Calculated properties

Q: What does PBEsol give for Sr4In2Cu6Sn3Ge5 (space group Fmm2)?
A: The density of states within about 0.4 eV of the Fermi level is 0.295 states/eV per atom.

Task: estimate the PBEsol result for triclinic Fe<sub>9</sub>Al<sub>8</sub>In<sub>4</sub> (space group P1) (+0.75% biaxial strain parallel to (100)).
Answer: longest distance from In to its first shell of neighbours 3.323 Å and strain normal to the (100) plane -0.521 %

Task: estimate the PBEsol result for rhombohedral Sr<sub>2</sub>NCl (space group R-3m).
Answer: volume 22.5 Å³ per atom
As measured, it has a volume of 22.81 Å³/atom (diffraction).

Task: estimate the PBEsol result for trigonal W<sub>2</sub>RuPt<sub>2</sub>Si<sub>4</sub> (space group P3m1).
Answer: volume 16.3 Å³ per atom

Task: estimate the MEAM (force field) result for monoclinic V<sub>3</sub>Co<sub>7</sub> (space group C2/m) (-0.5% biaxial strain parallel to (100)).
Answer: energy relative to the unstrained cell 0.470 meV/atom and mean in-plane stress, positive in tension -1.318 GPa

Task: estimate the HSE06 result for cubic TaCu (space group Pm-3m).
Answer: volume 15.0 Å³ per atom

Q: What does DD-RSH-CAM give for hexagonal ordered InBr<sub>1.5</sub>I<sub>1.5</sub> (space group P-6) (under 3 GPa)?
A: The computed band gap is 2.70 eV.

Task: estimate the HISS+SOC result for triclinic C<sub>4</sub>H<sub>20</sub>B<sub>4</sub>Cl<sub>2</sub>N<sub>2</sub>O<sub>6</sub> (space group P-1) (under 3 GPa).
Answer: computed band gap 5.99 eV

Task: estimate the r2SCAN result for rhombohedral Nb<sub>3</sub>CrC<sub>3</sub> (space group R3m).
Answer: density of states within about 0.2 eV of the Fermi level 0.273 states/eV per atom

Task: estimate the mBEEF result for La2NiAuGe4 (space group Amm2).
Answer: density of states within about 0.2 eV of the Fermi level 0.331 states/eV per atom

Task: estimate the PBEsol result for Lu2O3 (space group R-3c).
Answer: hole mass (harmonic mean over directions) 1.385 m_e

Task: estimate the EV93 result for rhombohedral Ir<sub>2</sub>Co<sub>5</sub> (space group R-3m) (+0.75% biaxial strain parallel to (0001)).
Answer: computed band gap 0.00 eV